Computed values

MnGaN2 in I-42d by DFT (r2SCAN) (remark: the magnetic order is undecided) → largest atomic moment 3.09 μB, magnetisation 0.00 T, size of the spin polarisation at Fermi level 0.00 %
NbMn3Ru5 in R3 by DFT (r2SCAN) → density 9.89 g/cm³, cohesive energy 5.32 eV/atom, states at Fermi level 0.843 per eV per atom
FeBi2O5 in P21 by r2SCAN+U+rVV10 → density 8.73 g/cm³, energy above competing phases 48 meV/atom
cubic perovskite SrCoO3 in Pm-3m by r2SCAN+U → largest atomic moment 2.44 μB, magnetisation 0.60 T, size of the spin polarisation at Fermi level 13 %, lead of parallel spins over the best other order 6 meV per magnetic atom; vs observed: ordered moment 2.5 μB (cubic perovskite, single crystal, for Co, high-pressure synthesis), saturation moment per atom 0.5 μB (cubic perovskite)
IrLuO4 in Pnnm by hybrid DFT (HSE06) → energy of formation -1.91 eV/atom
Zn3GeO5 in C2/m by DFT (r2SCAN) → energy of formation -1.64 eV/atom
Rh2MnO5H in P63/mmc by DFT (r2SCAN) → theoretical least direct gap 0.68 eV
VCrCo2Si2 in P-62m by r2SCAN+DMFT at 600 K with a fixed double counting → magnetic ions' share of the states at the poorer edge of the gap by DMFT, taken as 0 if there is no gap or a wide band sets it 0.00 %
ZnCoBaAs2 in I-4m2 by DFT (r2SCAN) → net moment 0.00 μB/atom
YPdSbO5 in P21/c, no spin by DFT (r2SCAN) → theoretical band gap 1.26 eV
NiTi2B3(0001) surface in R-3m, nonmagnetic calculation by DFT (r2SCAN) → work function 4.06 eV
GeTeSe in I41/acd by r2SCAN+rVV10 → energy of formation -0.14 eV/atom
SnLu2O4 in P212121 by r2SCAN+rVV10 → density 8.82 g/cm³, energy above competing phases 144 meV/atom, cohesive energy 6.52 eV/atom
Al2Be3C3 in R3m by DFT (r2SCAN) → shear modulus 133 GPa, Young's modulus 324 GPa
TaCo3CuAs4 in Pm by r2SCAN+rVV10 → net moment 0.42 μB/atom
CaNaP in P4/nmm by the relaxation of a second structure type (r2SCAN) → theoretical change of the functional's gap to the half-Heusler form 0.42 eV, change of volume to the half-Heusler form 12.4 %
AgF in P63/mmc by DFT (r2SCAN) → theoretical least direct gap 0.67 eV; vs observed: AgF (Fm-3m): smallest direct gap 4.63 eV (single crystal, direct transition at zone centre)
MgCu6O8 in Fm-3m by DFT (r2SCAN) → shear modulus 40 GPa, Young's modulus 109 GPa
Ni3VO5 in Cm by r2SCAN+U → volume 10.0 Å³/atom
CrRu3 in P63/mmc, (10-12) surface by DFT (r2SCAN) → work function 4.26 eV
Fe3O4 in R-3 by r2SCAN+U → net moment 0.00 μB/atom; vs observed: Fe3O4 (magnetite): saturation moment per atom 0.6 μB (extrapolated to 0 K)
Al4CoFe in C2/m by DFT (r2SCAN) → energy of formation -0.33 eV/atom
CuOHBr in P21/c by HSE06+D3 → net moment 0.00 μB/atom
GaHgTeSeI in Cm by hybrid DFT (HSE06) → theoretical band gap 1.96 eV